La<sub>3</sub>GaSe<sub>6</sub> (Cmc2<sub>1</sub>, orthorhombic) by hybrid DFT (HSE06) => average volume per atom 29.6 Å^3/atom
Sc3Sb2Se (Immm), (103) surface by r²SCAN+rVV10 => electron work function 3.70 eV
HfZr2O (Pnna) by r²SCAN+rVV10 => net magnetization 0.00 μB/atom
NiPt2 (Pnma) by DFT (r2SCAN) => crystallographic density D<sub>x</sub> 17.74 g/cm^3, ΔE vs. competing phases 23 meV/atom, cohesive energy of the solid 5.44 eV per atom, electronic density of states at the Fermi level N(E<sub>F</sub>) 0.89 per eV per atom
ZnInAsS (R3m, rhombohedral) by r²SCAN+rVV10 => calculated band gap 0.47 eV
ordered Sr<sub>0.75</sub>Ca<sub>0.25</sub>Si<sub>2</sub>(11-20) (R32, rhombohedral) by DFT (r2SCAN) => surface energy 0.84 J m⁻²
Ag<sub>5</sub>Al<sub>2</sub> (C2/c, monoclinic) by r²SCAN, harmonic => upper limit of the r2SCAN phonon spectrum 252 cm⁻¹, lowest cell-doubling phonon frequency (r2SCAN, negative if imaginary) 38 cm⁻¹, ratio of the upper to the lower edge of the first phononic band gap (r2SCAN, 1 if gapless) 1.079
KNiIO<sub>6</sub> (P312, trigonal), temperature: 300, grain: 50 by DFT (PBEsol) => phonon contribution to the thermal conductivity along c at room temperature (Peierls–Boltzmann equation, GGA-PBEsol) 1.26 W m-1 K-1
CaZnSiO<sub>4</sub>·H<sub>2</sub>O (Cc, monoclinic) by DFT (r2SCAN) => crystallographic density D<sub>x</sub> 3.35 g/cm^3, ΔE vs. competing phases -11 meV/atom, cohesive energy of the solid 5.00 eV per atom [measured: density 3.33 g/cm³ (clinohedrite)]
D023-ZrGa<sub>3</sub> by r²SCAN, quasi-harmonic to first order => α<sub>V</sub>/3 at room temperature (r2SCAN) 13.6 ×10⁻⁶ K⁻¹, r²SCAN mean coefficient of linear thermal expansion (CLTE) between 300 and 1000 K 14.2 ×10⁻⁶ K⁻¹, mode-averaged Grüneisen parameter at room temperature calculated with the r²SCAN functional 1.85, r2SCAN thermal pressure coefficient at room temperature 4.30 MPa/K
Nd2Pt2O7 (Fd-3m) by DFT (r2SCAN) => crystallographic density D<sub>x</sub> 9.26 g/cm^3, ΔE vs. competing phases -75 meV/atom
Th2(CN2)N2 (P-3m1) by DFT (r2SCAN) => net magnetization 0.00 μB/atom
4H-ZnS (P6<sub>3</sub>mc, hexagonal) by hybrid DFT (HSE06) => E<sub>form</sub> -0.97 eV per atom [measured: ZnS (sphalerite, F-43m): formation enthalpy -205.98 kJ/mol, or -1.0674 eV/atom (298.15 K)]
CaSnF<sub>4</sub> (P4/mmm, tetragonal) by DFT (r2SCAN) => E<sub>form</sub> -3.24 eV per atom
SbAsTeSe<sub>2</sub> (R3m, rhombohedral) by DFT (r2SCAN) => e-ph coupling parameter for 0.1 doped holes per atom using the r²SCAN functional 0.91, logarithmic average frequency of the Eliashberg function α²F(ω) from r2SCAN with 0.1 doped holes per atom 8.0 meV, T<sub>c</sub> (anisotropic, r2SCAN, 0.1 holes/atom) 5.7 K, superconducting T<sub>c</sub> at 0.1 holes/atom (r2SCAN) 5.6 K
Ba<sub>2</sub>OTe (P4/nmm, tetragonal) by HSEsol => average volume per atom 35.7 Å^3/atom [measured: volume 31.49 Å³/atom (200 K, diffraction)]
SeF<sub>6</sub> (R-3, rhombohedral) by r²SCAN+rVV10 => E<sub>form</sub> -1.80 eV per atom
Sc<sub>3</sub>SbTe<sub>2</sub> (Immm, orthorhombic) by r²SCAN+rVV10 => E<sub>form</sub> -1.27 eV per atom
Sr<sub>3</sub>Zn<sub>2</sub>Bi<sub>4</sub> (C2/m, monoclinic) by r²SCAN+rVV10 => average volume per atom 31.2 Å^3/atom
Ag<sub>2</sub>Al<sub>2</sub>Te<sub>3</sub>S (C2, monoclinic) by hybrid DFT (HSE06) => highest Γ-point phonon frequency without LO–TO splitting (HSE06) 400 cm⁻¹, HSE06 integrated intensity of the strongest infrared band 709 km/mol per formula unit, total IR intensity per unit volume (HSE06) 9.97 km/mol per Å³, HSE06 IR intensity ratio I<sub>max</sub>/ΣI 32 %, ν (strongest IR line, HSE06) 400 cm⁻¹
La10Si8O3 (P6/mmm) by r²SCAN+rVV10 => average volume per atom 23.0 Å^3/atom [measured: volume 23.25 Å³/atom (298 K, diffraction)]
La<sub>2</sub>UTc<sub>2</sub>(110) (C2/c, monoclinic) by r²SCAN+rVV10 => surface energy 1.25 J m⁻²
NiSnF<sub>4</sub> (C2/c, monoclinic) by r²SCAN+U => E<sub>form</sub> -2.34 eV per atom
Ba<sub>2</sub>Zn<sub>3</sub>Si (Cm, monoclinic) by DFT (r2SCAN) => net magnetization 0.00 μB/atom
CaNb<sub>2</sub>O<sub>6</sub>(010) (Pbcn, orthorhombic) by DFT (r2SCAN) => surface energy 0.92 J m⁻²
Sc<sub>6</sub>AsSe<sub>5</sub> (C2/m, monoclinic) by DFT (r2SCAN) => G-modulus 48 GPa, E-modulus 121 GPa
CrMnP<sub>2</sub> (Pmc2<sub>1</sub>, orthorhombic) by r²SCAN+DMFT at 600 K with a fixed double counting => sensitivity of the electrical resistivity to a factor-of-ten decrease in the assumed scattering rate 6 %, κ<sub>e</sub>(600 K) from paramagnetic DMFT 7.5 W m-1 K-1
BiCuP2Te6 (R-3), gap: HSE06, wavelength: 589, thickness: 500 by an independent-particle absorption spectrum (r²SCAN+rVV10, shifted to HSE06's gap) => calculated absorption onset relative to the band gap 0.28 eV, n(589 nm) 5.10, birefringence value (Δn) at λ = 589 nm 1.267
AgCd<sub>2</sub>InSe<sub>4</sub> (I-42m, tetragonal) by DFT (r2SCAN) => bulk modulus B 51 GPa
Cu<sub>2</sub>MoO<sub>5</sub> (C2/m, monoclinic) by hybrid DFT (HSE06) => average volume per atom 13.8 Å^3/atom
layered hexagonal MgMoN<sub>2</sub>, plane: (1 1 0), donors: 5, acceptors: 5, bias: 0.3 by Kwant, on bands from HSE06 with spin-orbit coupling (remark: or less, for an indirect gap, without phonons) => tunneling current density at 0.3 V reverse bias -6 log₁₀ of A/cm², J<sub>peak</sub> (forward tunnelling) -6 log₁₀ of A/cm²
FeCo<sub>6</sub> (R-3, rhombohedral) by r²SCAN+rVV10 => E<sub>form</sub> 0.00 eV per atom